## GeBiSbTe4 in I-4m2, tetragonal
DFT (PBE) results
V/N: 33 Å^3/atom

## indium gallium tungsten oxide In3Ga3WO12 in R3, rhombohedral
DFT (PBE) results
remark: doubtful: it includes the strain energy of another functional's geometry
ΔE_f: -1.7 eV per atom

## Tl3Al3P3SbAs2 in P31m
DFT (PBEsol) results
V/N: 26 Å^3/atom

## AuInO2 in P63/mmc, -2.4% uniaxial strain along [11-20]
DFT (PBEsol) results
strain energy: 3.507 meV atom⁻¹
uniaxial stress σ (positive in tension): -3.009 GPa

## NbTa2SbO10 in Pm, monoclinic
PET-OMAD-S (machine-learned potential) results
V/N: 14 Å^3/atom

## NbOI2 in C2, -2% uniaxial strain along [001]
PBE+D3(BJ) results
remark: without LO-TO splitting
highest Γ-point phonon frequency: 429 cm-1
lab value: unstrained NbOI2 (C2): highest zone-centre phonon 612 cm⁻¹ (Raman)

## strontium indium silicide SrIn2Si2 in P4mm, tetragonal
PET-OMat-S (machine-learned potential) results
lowest Γ-point phonon frequency excluding acoustic modes (imaginary reported as negative): 59.80 cm-1

## EuNi2As2 in I4/mmm, -0.8% biaxial strain in the (001) plane
DFT (PBE) results
remark: doubtful
near-Fermi-level density of states (DOS, window half-width ≈ 0.2 eV): 0.933 states/eV per atom
spin polarization near the Fermi level: 44.70 %

## Mn2Ir4HgGe in R-3m, +3% biaxial strain in the (0001) plane, other dimensions held
DFT (PBE) results
nearest-neighbor distance averaged over all atoms: 2.596 angstrom
minimum first-shell distance around Mn: 2.629 angstrom
longest Mn–neighbour distance in the first coordination sphere: 3.209 angstrom

## Ti3CN2 in P-3m1, trigonal, +1.5% (0001) biaxial strain
r2SCAN meta-GGA results
near-Fermi-level density of states (DOS, window half-width ≈ 0.2 eV): 0.387 states/eV per atom
strain energy: 8.148 meV atom⁻¹
average in-plane stress (σ_xx + σ_yy)/2 (tensile > 0): 8.830 GPa

## titanium tungsten vanadium nitride TiWVN3 in Imm2, orthorhombic
LAK results
ΔE_f: -0.9 eV per atom

## rock-salt LiBr in Fm-3m, at 3 GPa
rSCAN results
V/N: 19 Å^3/atom
lab value: LiBr (Fm-3m) at ambient pressure: volume 20.81 Å³/atom (diffraction)

## ZrHfCN in P2/m, monoclinic, under uniaxial strain of -1.5% in the [001] direction
DFT (PBEsol) results
near-Fermi-level density of states (DOS, window half-width ≈ 0.2 eV): 0.250 states/eV per atom
strain energy: 4.045 meV atom⁻¹
uniaxial stress σ (positive in tension): -6.759 GPa

## CdZnS2 in P3m1, -0.75% uniaxial strain along [1-100]
WC results
m_h* (harmonic average over directions): 0.374 m₀

## Al2NP in P3m1, trigonal, under biaxial strain of +2% in the (11-20) plane, other dimensions fixed
DFT (PBE) results
remark: without LO-TO splitting
highest Γ-point phonon frequency: 600 cm-1

## cadmium zinc vanadium oxide CdZnV2O7 in C2, monoclinic
DFT (PBEsol) results
ΔE_f: -2.1 eV per atom